Benchmark for Zr2Ni (I4/mcm)

Bulk modulus: calculated: PBEsol 130 GPa | measured: 119 GPa (CuAl2 (C16) type, extrapolated to 0 K)
Volume: calculated: PET-OMat-S (machine-learned potential) 18.45 Å³/atom; PET-OMAD-S (machine-learned potential) 17.67 Å³/atom; PBEsol 17.69 Å³/atom; PET-MAD-S 1.6 (machine-learned potential) 18.54 Å³/atom; PW91 18.36 Å³/atom; LDA 17.2 Å³/atom; PBE 18.45 Å³/atom; EAM (force field) 17.78 Å³/atom; optB88-vdW 18.15 Å³/atom; SCAN 18.08 Å³/atom; MACE-MPA-0 (machine-learned potential) 18.7 Å³/atom; SevenNet-l3i5 (machine-learned potential) 18.53 Å³/atom; r2SCAN 18.29 Å³/atom | measured: 18.32 Å³/atom (diffraction); 18.47 Å³/atom (diffraction)
Melting point: calculated: PBEsol 1302 K | measured: 1393 K; 1200 °C, or 1473 K; 1440 K (CuAl2 type (C16)); 1383 K (solidus and liquidus determinations)
Formation energy: calculated: PBEsol -0.35 eV/atom; MACE-MPA-0 (machine-learned potential) -0.327 eV/atom; SevenNet-l3i5 (machine-learned potential) -0.332 eV/atom; LDA -0.358 eV/atom; PBE -0.336 eV/atom; PET-OMat-S (machine-learned potential) -0.327 eV/atom; r2SCAN -0.315 eV/atom | measured: -93.61 kJ/mol, or -0.3234 eV/atom (formation enthalpy, 298 K, direct synthesis calorimetry); -93.5 kJ/mol, or -0.323 eV per atom (formation enthalpy, by direct synthesis calorimetry); -112 kJ/mol, or -0.386 eV/atom (formation enthalpy, powder, calorimetry)
Lattice constant a: calculated: PBEsol 6.423 Å; LDA 6.368 Å | measured: 6.483 Å (CuAl2 (C16) type, 298 K); 6.509 Å (303 K, powder XRD); 6.487 Å (diffraction); 6.477 Å (diffraction)
Density: calculated: PBEsol 7.546 g/cm³; LDA 7.757 g/cm³ | measured: 7.234 g/cm³ (single crystal, 293 K)
Lattice constant c: calculated: PBEsol 5.145 Å; LDA 5.092 Å | measured: 5.267 Å (CuAl2 (C16) type, 298 K); 5.252 Å; 5.299 Å (tetragonal, X-ray diffraction)
Band gap: calculated: AM05 0.00 eV; PBE 0.00 eV; PW91 0.00 eV; LDA (VWN) 0.00 eV; r2SCAN 0.00 eV; SCAN 0.00 eV; PBEsol 0.00 eV; RPBE 0.00 eV; WC 0.00 eV; LDA 0.00 eV; TPSS 0.00 eV; optB88-vdW 0.00 eV | measured: 0 eV (a metal, no gap)